Computed values

With HSE, we obtain for Li4H3F in P3m1, trigonal an energy of formation of -1.07 eV/atom.
Calculations on TlSbS4 in P4/nbm with rev-vdW-DF2 yield an energy of formation of -0.20 eV/atom.
Calculations on Ac2MgSi3O10 in P-1 with r²SCAN yield an energy of formation of -3.26 eV/atom.
With r2SCAN+rVV10, we obtain for Li2Pb2Te3 in R-3m, rhombohedral an energy of formation of -0.76 eV/atom.
Calculations on Nb5B8Cl2 in P-3m1, trigonal with r2SCAN+rVV10 yield an energy of formation of -0.90 eV/atom.
With r2SCAN+rVV10, we obtain for Li2WO3(TeO3) in P31c, trigonal an energy of formation of -1.99 eV/atom.
With PBE0, we obtain for ferroelectric LiTaO3 in R3c, rhombohedral an energy of formation of -2.82 eV/atom. In experiments on it, the formation enthalpy is -1416 kJ/mol (rhombohedral, powder, 298 K, oxide melt solution calorimetry with thermochemical cycle).
With r2SCAN+rVV10, we obtain for Sr6N3HI2 in P-3m1, trigonal an energy of formation of -1.16 eV/atom.